Relaxed structures from a DFT study of Be on Sc's site in Sc2O3 (Ia-3)

They can include metastable forms and reference structures, such as a clean host or a free molecule. Learned potentials proposed many of the starting structures, and made any amorphous part.

A periodic cell (BeO48Sc31, charge +2, net moment 1 μB), relaxed in DD-RSH-CAM with forces of up to 0.17 eV/Å left:
80
Lattice="0 0 -9.8336 0 9.8336 0 9.8336 0 0" pbc="T T T"
Sc 7.335 2.147 -9.83
Sc 4.881 4.911 -9.823
O 3.654 1.408 -9.195
O 6.246 3.62 -8.881
O 8.606 8.527 -8.863
O 1.31 6.369 -8.831
O 8.883 1.382 -8.571
O 3.895 8.415 -8.553
O 6.208 0.922 -8.46
O 0.896 3.602 -8.55
O 5.783 6.357 -8.529
O 3.579 3.95 -8.443
O 8.454 5.821 -8.44
O 2.766 9.263 -8.306
Sc 4.891 2.426 -7.696
Sc 9.659 7.189 -7.627
Sc 2.086 4.918 -7.354
Sc 6.957 4.88 -7.354
Sc 7.743 9.822 -7.366
Sc 0.001 2.437 -7.041
Sc 4.899 7.354 -6.937
Be 2.809 0.043 -6.688
O 1.383 0.738 -6.312
O 3.872 1.266 -6.298
O 8.508 3.951 -6.316
O 3.588 5.87 -6.28
O 6.204 8.87 -6.303
O 5.809 3.488 -6.206
O 0.903 6.248 -6.178
O 8.864 8.414 -6.193
O 8.493 1.277 -5.88
O 1.357 3.561 -5.889
O 3.464 8.588 -5.852
O 6.268 6.189 -5.847
Sc 2.441 2.081 -4.926
Sc 7.367 2.791 -4.926
Sc 4.884 4.895 -4.904
Sc 9.809 4.883 -4.898
Sc 2.424 7.033 -4.902
Sc 7.362 7.71 -4.896
Sc 0.021 9.798 -4.916
Sc 4.91 9.826 -4.935
O 6.283 1.287 -4.002
O 3.507 3.605 -3.993
O 8.439 6.2 -3.962
O 1.374 8.529 -3.905
O 0.936 1.383 -3.635
O 8.854 3.525 -3.63
O 3.953 6.293 -3.626
O 5.842 8.446 -3.63
O 3.616 0.943 -3.546
O 6.188 3.967 -3.541
O 1.272 5.856 -3.53
O 8.531 8.876 -3.523
Sc 4.894 2.463 -2.818
Sc 9.809 7.364 -2.797
Sc 2.116 0.023 -2.454
Sc 7.009 0.002 -2.519
Sc 2.793 4.911 -2.496
Sc 7.686 4.918 -2.466
Sc 9.809 2.495 -2.148
Sc 4.915 7.355 -2.138
O 8.502 0.975 -1.426
O 1.248 4.02 -1.398
O 6.188 5.862 -1.363
O 3.644 8.866 -1.397
O 5.856 1.381 -1.31
O 3.936 3.548 -1.306
O 8.858 6.318 -1.28
O 0.939 8.487 -1.204
O 3.496 6.201 -0.955
O 1.326 1.332 -0.941
O 8.425 3.639 -0.946
O 6.338 8.541 -0.949
Sc 9.702 0.096 -0.143
Sc 2.359 2.903 -0.052
Sc 2.466 7.675 -0.102
Sc 4.998 9.823 -0.079
Sc 9.777 4.934 -0.022
Sc 7.347 7.021 -0.009

A periodic cell (BeO48Sc31, charge +1), relaxed in DD-RSH-CAM with forces of up to 0.19 eV/Å left:
80
Lattice="0 0 -9.8336 0 9.8336 0 9.8336 0 0" pbc="T T T"
Sc 4.893 4.925 -9.83
O 3.733 1.491 -9.196
O 6.262 3.628 -8.899
O 1.301 6.317 -8.86
O 8.628 8.531 -8.872
O 8.901 1.38 -8.571
O 6.239 0.914 -8.468
O 0.92 3.571 -8.548
O 3.587 4.027 -8.451
O 5.798 6.371 -8.538
O 3.815 8.424 -8.524
O 8.466 5.828 -8.443
O 2.533 9.02 -8.17
Sc 4.847 2.392 -7.776
Sc 9.685 7.196 -7.645
Sc 2.084 4.914 -7.373
Sc 6.958 4.878 -7.366
Sc 7.748 9.821 -7.382
Sc 0.023 2.429 -7.048
Sc 4.89 7.367 -6.952
Be 2.764 0.01 -6.704
O 1.359 0.745 -6.302
O 3.852 1.248 -6.308
O 8.516 3.95 -6.326
O 3.586 5.879 -6.282
O 6.207 8.876 -6.311
O 5.813 3.498 -6.221
O 0.908 6.25 -6.185
O 8.869 8.41 -6.198
O 8.489 1.274 -5.889
O 1.364 3.563 -5.884
O 6.263 6.199 -5.858
O 3.488 8.58 -5.805
Sc 4.91 0.003 -4.947
Sc 2.45 2.075 -4.935
Sc 7.359 2.796 -4.948
Sc 4.889 4.894 -4.924
Sc 9.811 4.883 -4.909
Sc 2.435 7.032 -4.898
Sc 7.359 7.711 -4.907
Sc 0.012 9.8 -4.911
O 6.287 1.294 -4.013
O 3.513 3.607 -4.008
O 8.437 6.2 -3.967
O 1.367 8.528 -3.91
O 0.938 1.385 -3.643
O 8.862 3.526 -3.636
O 6.197 3.973 -3.551
O 3.962 6.296 -3.625
O 5.847 8.454 -3.635
O 3.62 0.95 -3.545
O 1.269 5.855 -3.538
O 8.525 8.872 -3.527
Sc 4.907 2.474 -2.823
Sc 9.81 7.361 -2.799
Sc 2.116 0.021 -2.458
Sc 7 0.003 -2.501
Sc 2.803 4.915 -2.491
Sc 7.692 4.917 -2.466
Sc 0.001 2.497 -2.143
Sc 4.917 7.385 -2.128
O 8.518 0.967 -1.425
O 1.27 4.006 -1.407
O 6.2 5.882 -1.37
O 3.624 8.878 -1.395
O 5.888 1.4 -1.335
O 3.973 3.596 -1.341
O 8.866 6.307 -1.287
O 0.929 8.479 -1.215
O 1.346 1.319 -0.963
O 8.439 3.631 -0.955
O 3.509 6.22 -0.956
O 6.323 8.554 -0.949
Sc 4.91 0.092 -0.055
Sc 9.732 0.105 -0.142
Sc 2.447 7.677 -0.089
Sc 7.342 2.14 -0.002
Sc 2.47 2.845 -0.029
Sc 9.809 4.909 -0.023
Sc 7.353 7.044 -0.015

A periodic cell (BeO48Sc31, charge -1), relaxed in DD-RSH-CAM with forces of up to 0.14 eV/Å left:
80
Lattice="0 0 -9.8336 0 9.8336 0 9.8336 0 0" pbc="T T T"
Sc 0.044 0.019 -9.792
Sc 4.898 0.01 -9.801
Sc 2.521 7.742 -9.781
O 3.701 1.436 -9.092
O 6.309 3.62 -8.91
O 1.389 6.215 -8.881
O 8.494 8.537 -8.88
O 4.122 8.306 -8.712
O 8.917 1.374 -8.521
O 0.947 3.53 -8.538
O 3.623 4.027 -8.455
O 8.557 5.856 -8.458
O 5.898 6.281 -8.54
O 6.258 0.931 -8.448
O 1.383 8.878 -8.251
Sc 4.887 2.421 -7.749
Sc 0.002 7.355 -7.707
Sc 2.107 4.909 -7.384
Sc 7.021 4.919 -7.386
Sc 7.738 9.826 -7.371
Sc 4.857 7.427 -7.097
Sc 0.033 2.43 -7.022
Be 2.184 9.466 -6.977
O 1.347 0.8 -6.286
O 8.565 3.958 -6.313
O 3.605 5.896 -6.308
O 6.162 8.899 -6.32
O 5.898 3.584 -6.226
O 0.925 6.272 -6.201
O 8.866 8.434 -6.193
O 4.077 1.557 -6.109
O 3.273 8.636 -6.049
O 8.477 1.288 -5.854
O 1.387 3.582 -5.87
O 6.288 6.231 -5.869
Sc 4.859 0.065 -5.005
Sc 2.504 2.086 -4.948
Sc 7.366 2.82 -4.938
Sc 4.918 4.934 -4.946
Sc 9.829 4.897 -4.911
Sc 2.433 7.039 -4.935
Sc 7.329 7.726 -4.917
Sc 9.816 9.825 -4.877
O 6.289 1.302 -4.014
O 3.533 3.641 -3.982
O 8.445 6.208 -3.971
O 1.367 8.53 -3.936
O 3.962 6.334 -3.651
O 5.827 8.472 -3.651
O 0.929 1.374 -3.621
O 8.886 3.528 -3.622
O 3.612 0.939 -3.534
O 6.213 3.985 -3.55
O 1.285 5.864 -3.544
O 8.528 8.878 -3.521
Sc 4.923 2.465 -2.826
Sc 9.83 7.373 -2.787
Sc 7.01 0.009 -2.467
Sc 2.82 4.933 -2.469
Sc 7.726 4.912 -2.46
Sc 2.108 0.002 -2.439
Sc 0.009 2.454 -2.099
Sc 4.912 7.404 -2.114
O 8.566 0.925 -1.36
O 1.3 3.985 -1.402
O 6.219 5.869 -1.393
O 3.621 8.902 -1.411
O 5.905 1.402 -1.331
O 3.996 3.573 -1.328
O 8.896 6.291 -1.293
O 0.945 8.462 -1.232
O 3.535 6.219 -0.961
O 6.337 8.539 -0.983
O 1.387 1.302 -0.936
O 8.463 3.618 -0.945
Sc 7.375 2.097 -0.004
Sc 2.509 2.819 -0.01
Sc 0.016 4.913 -0.002
Sc 4.931 4.924 -0.007
Sc 7.38 7.031 -0.008

A periodic cell (BeO48Sc31, net moment 1 μB), relaxed in DD-RSH-CAM with forces of up to 0.15 eV/Å left:
80
Lattice="0 0 -9.8336 0 9.8336 0 9.8336 0 0" pbc="T T T"
Sc 0.036 0.041 -9.806
Sc 7.396 2.123 -9.83
O 3.687 1.407 -9.079
O 6.309 3.647 -8.905
O 1.363 6.21 -8.9
O 8.517 8.546 -8.885
O 4.135 8.273 -8.674
O 6.254 0.94 -8.468
O 8.917 1.378 -8.526
O 0.944 3.532 -8.539
O 3.621 4.013 -8.451
O 8.53 5.87 -8.458
O 5.838 6.349 -8.529
O 1.454 8.863 -8.286
Sc 4.885 2.423 -7.734
Sc 0 7.351 -7.706
Sc 2.106 4.903 -7.386
Sc 7.027 4.911 -7.376
Sc 7.736 9.825 -7.377
Sc 0.035 2.429 -7.024
Sc 4.914 7.349 -6.962
Be 2.189 9.469 -6.986
O 1.351 0.788 -6.299
O 8.561 3.961 -6.321
O 3.614 5.868 -6.279
O 6.177 8.885 -6.304
O 5.897 3.579 -6.221
O 0.93 6.267 -6.208
O 8.875 8.437 -6.199
O 4.083 1.557 -6.101
O 3.305 8.616 -6.121
O 8.477 1.285 -5.862
O 1.387 3.579 -5.876
O 6.289 6.221 -5.848
Sc 4.881 0.078 -5.001
Sc 2.499 2.083 -4.954
Sc 7.373 2.815 -4.938
Sc 4.912 4.902 -4.918
Sc 9.829 4.892 -4.915
Sc 2.424 7.026 -4.933
Sc 7.355 7.733 -4.902
Sc 9.824 9.827 -4.886
O 6.295 1.301 -4.006
O 3.527 3.632 -3.971
O 8.447 6.208 -3.974
O 1.382 8.529 -3.948
O 0.934 1.375 -3.629
O 8.884 3.531 -3.628
O 3.961 6.332 -3.64
O 5.836 8.473 -3.642
O 3.621 0.931 -3.532
O 6.211 3.981 -3.541
O 1.285 5.863 -3.548
O 8.537 8.879 -3.525
Sc 4.919 2.476 -2.831
Sc 9.821 7.364 -2.802
Sc 2.109 0.014 -2.456
Sc 7.029 0.013 -2.48
Sc 2.811 4.925 -2.467
Sc 7.72 4.917 -2.459
Sc 0.012 2.461 -2.114
Sc 4.912 7.405 -2.113
O 8.566 0.935 -1.361
O 1.295 3.987 -1.398
O 6.214 5.881 -1.381
O 3.611 8.902 -1.375
O 5.908 1.42 -1.332
O 3.995 3.573 -1.318
O 8.889 6.301 -1.293
O 0.933 8.454 -1.25
O 8.46 3.624 -0.952
O 6.317 8.564 -0.967
O 1.389 1.304 -0.947
O 3.521 6.233 -0.948
Sc 4.931 0.119 -0.059
Sc 2.495 2.818 -0.006
Sc 4.917 4.928 -0.003
Sc 9.832 4.905 -0.003
Sc 7.378 7.051 -0.007
Sc 2.412 7.71 -0.029
